{"formula": "L12 Au3Li", "xc": "DFT (PBE)", "average volume per atom [A^3/atom]": 16.7, "measured": "volume 15.68 Å³/atom (diffraction)"}
{"formula": "monoclinic NbTa2TiC4", "sg": "C2/m", "case": "under uniaxial strain of -1% in the [100] direction", "xc": "r2SCAN meta-GGA", "average volume per atom [A^3/atom]": 10.9}
{"formula": "rhombohedral CoPd", "sg": "R-3m", "case": "-1.5% (0001) biaxial strain", "xc": "MACE-MPA-0 (machine-learned potential)", "remark": "not the ground state", "average volume per atom [A^3/atom]": 13.2}
{"formula": "trigonal Al2GaScN4", "sg": "P3m1", "case": "-1.5% (0001) biaxial strain", "xc": "PET-OMat-S (machine-learned potential)", "average volume per atom [A^3/atom]": 11.6}
{"formula": "cubic Ti2CaBaO6", "sg": "Fm-3m", "xc": "WC", "average volume per atom [A^3/atom]": 12.1}
{"formula": "orthorhombic NiPdSi2", "sg": "Pmn21", "case": "+0.5% (100) biaxial strain", "xc": "SevenNet-l3i5 (machine-learned potential)", "average volume per atom [A^3/atom]": 13.7}
{"formula": "rock-salt cesium fluoride", "sg": "Fm-3m", "xc": "PBE+SOC", "average volume per atom [A^3/atom]": 27.8, "measured": "volume 27.11 Å³/atom (diffraction)"}
{"formula": "monoclinic Bi2Sb4SeTe8", "sg": "Cm", "case": "+1.5% (100) biaxial strain", "xc": "PBE+D3(BJ)", "average volume per atom [A^3/atom]": 32.1}
{"formula": "orthorhombic TaBiS4", "sg": "Cmmm", "xc": "AM05", "average volume per atom [A^3/atom]": 24.4}
{"formula": "rhombohedral WTiLi2O6", "sg": "R3", "case": "at a pressure of 6 GPa", "xc": "DFT (PBEsol)", "average volume per atom [A^3/atom]": 9.8}
{"formula": "triclinic V4BiLiO12", "sg": "P-1", "case": "at a pressure of 2.5 GPa", "xc": "DFT (PBEsol)", "average volume per atom [A^3/atom]": 11.4}
{"formula": "HgTe", "sg": "P3221", "case": "+2.25% biaxial strain in the (0001) plane", "xc": "DFT (PBE)", "average volume per atom [A^3/atom]": 34.2, "measured": "unstrained HgTe (F-43m): volume 33.50 Å³/atom (diffraction)"}
{"formula": "bcc tungsten", "xc": "AM05", "average volume per atom [A^3/atom]": 15.7, "measured": "volume 15.85 Å³/atom (298 K, diffraction)"}
{"formula": "monoclinic GeSn3", "sg": "C2/m", "case": "at a pressure of 2 GPa", "xc": "r2SCAN meta-GGA", "average volume per atom [A^3/atom]": 30.8}
{"formula": "trigonal GeSi14C", "sg": "P3m1", "case": "under uniaxial strain of -0.8% in the [11-20] direction", "xc": "GFN1-xTB (tight binding)", "remark": "doubtful: this method may have relaxed the cell to another structure than the given one", "average volume per atom [A^3/atom]": 20.9}
{"formula": "PtPd4", "sg": "R-3m", "xc": "PET-OMat-S (machine-learned potential)", "average volume per atom [A^3/atom]": 15.3}
{"formula": "cubic Cu3S4", "sg": "Fd-3m", "xc": "DFT (PBEsol)", "average volume per atom [A^3/atom]": 15.9}
{"formula": "monoclinic ZnCd3Te4", "sg": "Cm", "case": "+1.5% (001) biaxial strain", "xc": "PET-OMAD-S (machine-learned potential)", "average volume per atom [A^3/atom]": 33.1}
{"formula": "Al3P2As", "sg": "P3m1", "case": "-1% uniaxial strain along [0001]", "xc": "DFT (PBE)", "average volume per atom [A^3/atom]": 21.6}
{"formula": "cubic TiZrBa2O6", "sg": "Fm-3m", "xc": "DFT (PBEsol)", "average volume per atom [A^3/atom]": 13.5}
{"formula": "chalcopyrite magnesium silicon phosphide", "case": "under uniaxial strain of -0.8% in the [001] direction", "xc": "SCAN", "average volume per atom [A^3/atom]": 20.6, "measured": "unstrained MgSiP2 (I-42d): volume 20.65 Å³/atom (diffraction)"}
{"formula": "hexagonal InAu2", "sg": "P63/mmc", "xc": "DFT (PBEsol)", "average volume per atom [A^3/atom]": 18.9}
{"formula": "B1 sodium fluoride", "xc": "optB88-vdW", "average volume per atom [A^3/atom]": 12.5, "measured": "volume 12.44 Å³/atom (303 K, diffraction)"}
{"formula": "LaZn", "sg": "Pm-3m", "xc": "DFT (PBEsol)", "average volume per atom [A^3/atom]": 25.1, "measured": "volume 26.37 Å³/atom (diffraction)"}